K₃NaS₂ (P-4m2, #115); SevenNet-0 (machine-learned potential) (remark: without LO-TO splitting); maximum zone-center phonon frequency (no LO-TO splitting) 184 cm-1
AlB2-type ZrB2 (P6/mmm), +1% biaxial strain in the (10-10) plane; SCAN; V/N 10.4 Å³/atom [measured: unstrained ZrB2 (P6/mmm): volume 10.18 Å³/atom (diffraction)]
titanium tritelluride (P2₁/m, #11); rVV10; formation energy -0.44 eV/atom
L12 FePd₃; r2SCAN+rVV10; mean density of states in a window of roughly ±0.2 eV centred on E_F 0.580 states/eV per atom; spin polarization around the Fermi energy -52.57 %; largest local magnetic moment (spin contribution) 3.501 μB [measured: ordered moment 2.72 μB (Cu3Au type, for Fe, ordered state)]
Al₄N₂AsSb (Pmm2, #25); PBEsol; V/N 16.4 Å³/atom
NiAu4In (P4/mmm); PBEsol; frequency of the lowest Γ-point optical mode (negative values denote imaginary frequencies) 43.43 cm-1
In₂AsSb (P4/nmm, #129); AM05; mean density of states in a window of roughly ±0.2 eV centred on E_F 0.372 states/eV per atom
Mg4Se3Te (Cm), +0.5% uniaxial strain along [010]; r2SCAN; strain energy 0.098 meV/atom; longitudinal stress in uniaxial tension (+) or compression (−) 0.224 GPa
Be₂Hg₂ZnS₅ (I-4m2, #119), -3.6% uniaxial strain along [110]; PET-MAD-S 1.6 (machine-learned potential); V/N 19.4 Å³/atom
BeZnSe₂ (Cm, #8); SG4; one-third of the trace of the high-frequency dielectric tensor 6.744; n_avg (long-wavelength limit, mean over directions) 2.597
CaLaS₂F (P4/nmm, #129); HISS+SOC; calculated band-gap energy 1.19 eV
In3AlAs4 (I-42m); PBEsol; lattice parameter a 5.983 Å; c-axis length 11.95 Å; theoretical density 5.209 g/cm^3; average nearest-neighbor distance 2.531 Å
LaC (I4/mmm, #139); HSE03; calculated band-gap energy 0.00 eV
Ta₃Cu₂ (I4/mmm, #139), at 4 GPa; MACE-MPA-0 (machine-learned potential) (remark: without LO-TO splitting); maximum zone-center phonon frequency (no LO-TO splitting) 180 cm-1
NbAgCo₄ (F-43m, #216); LDA (remark: doubtful: it includes the strain energy of another functional's geometry); formation energy -0.05 eV/atom
CsCdBi (P4/nmm, #129), +1.8% shear strain between [100] and [001]; HSE06; calculated band-gap energy 0.00 eV
Ta4Ni3 (P6/mmm); LDA; mean density of states in a window of roughly ±0.2 eV centred on E_F 0.919 states/eV per atom
CdGaAsS (R3m), -2% biaxial strain in the (0001) plane; PBEsol; calculated band-gap energy 0.52 eV
Sn₃Ge₃Si₂ (Pmm2, #25); r2SCAN; lattice parameter a 4.189 Å; cell length b 4.218 Å; c-axis length 11.98 Å; theoretical density 4.944 g/cm^3; average nearest-neighbor distance 2.544 Å
Rb₃AuBr₂ (I4/mmm, #139); PBEsol (remark: without LO-TO splitting); maximum zone-center phonon frequency (no LO-TO splitting) 86 cm-1
CdSn2I6 (C2/m), +0.5% uniaxial strain along [100]; rVV10; strain energy 0.034 meV/atom; longitudinal stress in uniaxial tension (+) or compression (−) 0.067 GPa
In₂CoNiSb₂ (R3m, #160), +1% biaxial strain in the (10-10) plane; PET-OMat-S (machine-learned potential); frequency of the lowest Γ-point optical mode (negative values denote imaginary frequencies) 73.52 cm-1
Ge₂Sn₂TeSSe₂ (Cm, #8); PBEsol; G_VRH 14.47 GPa; Young's modulus (Voigt–Reuss–Hill average) 37.11 GPa; ω_max(Γ) of the simulation cell 215.4 cm-1; alloy formation enthalpy from the Cm parent compounds GeSnSSe and GeSnTeSe 11.89 meV/atom; Poisson's ratio from the Hill-averaged bulk and shear moduli 0.283; polycrystalline longitudinal elastic wave velocity v_l 2.841 km s⁻¹
SbSeO (I4/mmm), on the lattice of BiSeO; rMGGAC; calculated band-gap energy 0.26 eV
lead metastannate (R3m, #160); rMS-RPBEl; V/N 14.3 Å³/atom [measured: PbSnO3 (Fd-3m): volume 15.39 Å³/atom (diffraction)]
KCuTe (P-6m2, #187); RPA@r2SCAN; formation energy -0.74 eV/atom
Mg₂ZnCdSn₂O₈ (Imm2, #44); r2SCAN+D3(BJ)-ATM; electron band mass 0.27 mₑ
Rh₅Sn (R32, #155); MACE-MPA-0 (machine-learned potential); C44 57.45 GPa; Poisson's ratio from the Hill-averaged bulk and shear moduli 0.349; polycrystalline longitudinal elastic wave velocity v_l 5.283 km s⁻¹; transverse wave speed c_T in a polycrystalline solid 2.545 km s⁻¹; elastic-constant Debye temperature T_D 346.6 K
ZnAg (R-3m, #166), on the lattice of AuAg; PBEsol; basal-plane ρλ 8.806 10⁻¹⁶ Ω m²; product of resistivity and electron mean free path along the c direction 8.727 10⁻¹⁶ Ω m²
Pt₅SiP (P4/mmm, #123); BLYP; V/N 16.4 Å³/atom
WCu4Al (Cmmm); PBEsol; electron-phonon resistivity at 300 K 26.1 μΩ-cm
MnIr3 (P4/mmm), +2.25% biaxial strain in the (110) plane, other dimensions held; MS1 (remark: not the ground state); mean density of states in a window of roughly ±0.4 eV centred on E_F 0.991 states/eV per atom; largest local magnetic moment (spin contribution) 3.248 μB